DFT results

crystal	symmetry	case	observed	method	result
K2B2S7	C2/c	-	volume 22.50 Å³/atom (diffraction)	r2SCAN+rVV10	cell volume per atom 22 A^3/atom
Sc8Ti9InB36(0001)	R-3m	-	-	r2SCAN	γ_surf 3.1 J/m²
Cd2Sn2SbAs3	C2	(010) surface	-	r2SCAN+rVV10	γ_surf 0.7 J/m²
Ba3Si4P6	P21/m	-	-	r2SCAN	mass per unit volume 3.73 g cm⁻³; ΔE vs. competing phases -1 meV per atom; cohesion energy 4.29 eV per atom
Ga2TeS2	I4_1md	-	-	G0W0 with spin-orbit coupling	calculated bandgap energy 3.4 eV
V6GaGe	Pm-3	-	-	r2SCAN	cell volume per atom 14 A^3/atom
Mn7InN2	P4/mmm	-	-	r2SCAN	mass per unit volume 6.72 g cm⁻³; ΔE vs. competing phases 1 meV per atom; cohesion energy 3.78 eV per atom; density of states at the Fermi energy 0.53 per eV per atom
ordered Cd0.25Zn0.75O	Pmn2_1	-	-	the study of doping limits (r2SCAN, against HSE06's band edges)	n-type doping limit below the conduction band minimum -1.72 eV; p-type Fermi-level pinning energy above the valence-band maximum 0.15 eV
Re2B3(10-10)	P6_3/mmc	-	-	RPBE	E_ads(C) from RPBE 0.13 eV
SrGd2O4	Pnma	-	volume 15.12 Å³/atom (diffraction)	HSE06	cell volume per atom 15 A^3/atom
NiPd7	Fm-3m	-	-	r2SCAN	cell volume per atom 15 A^3/atom
Zn11GeMo12O48	C2	-	-	r2SCANh	formation enthalpy -1.9 eV per atom
zircon-type ScVO4	-	neutral oxygen-site vacancy, oxygen chemical potential at its upper limit	-	r2SCAN	formation energy 5.4 eV
LiSb3O8	C2/c	-	-	r2SCAN	modulus of rigidity 81.5 GPa; E-modulus 204 GPa
Ag2BiCuSe4	I-42m	-	-	r2SCAN+rVV10	magnetic moment 0.0 μB per atom
BaPdAl(1 0 0)	Pbcm	-	-	r2SCAN	γ_surf 0.3 J/m²